| Formula | Space group | Case | observed | Method | Atomic volume [Å^3/atom] |
|---|---|---|---|---|---|
| tetragonal TlCl2 | I4_1/a, no. 88 | - | - | r2SCAN+rVV10 | 30.5 |
| Ni3P | I-4 | - | volume 10.98 Å³/atom (diffraction) | r²SCAN | 10.6 |
| orthorhombic Hf2ZrAs | Cmcm, no. 63 | - | - | r²SCAN | 20.4 |
| orthorhombic Ti3NbC4 | Cmmm, no. 65 | no spin | - | r²SCAN | 10.4 |
| cubic Li2Co3NbO8 | P4_332, no. 212 | - | - | r2SCAN+rVV10 | 9.4 |
| Mg2Zr | C2/m | - | - | r²SCAN | 22.4 |
| tetragonal Ba3AlO5 | P4/mbm, no. 127 | - | - | r2SCAN0 | 17.2 |
| Hf3ZrN4 | Pm-3m | - | - | r²SCAN | 11.7 |